First-principles data

Fe1 Ta2 V1 [Fm-3m], (110) facet, thickness t = 4.3 Å / r2SCAN / mean distance to the nearest neighbour 2.474 Å / distance between the film's outermost nuclei 2.249 Å / shortest distance between two atoms 2.428 Å
Ti3Al [Pmmn], (100) surface, 9.2 Å film / r2SCAN / density of states within about 0.2 eV of the Fermi level 1.152 states/eV per atom
L12 TiPt<sub>3</sub> [Pm-3m], (311) facet, thickness t = 7.1 Å / PBEsol / work function 4.99 eV; vs experiment: TiPt3 (Pm-3m): work function 5.02 eV (single crystal, (111) face, ultraviolet photoelectron spectroscopy)
Ba3 Ga1 O5 [I4/mcm], V<sub>Ba</sub><sup>0</sup> (8-fold site), 36-site supercell, all Δμ = 0 relative to the elemental phases / r2SCAN / formation energy 9.25 eV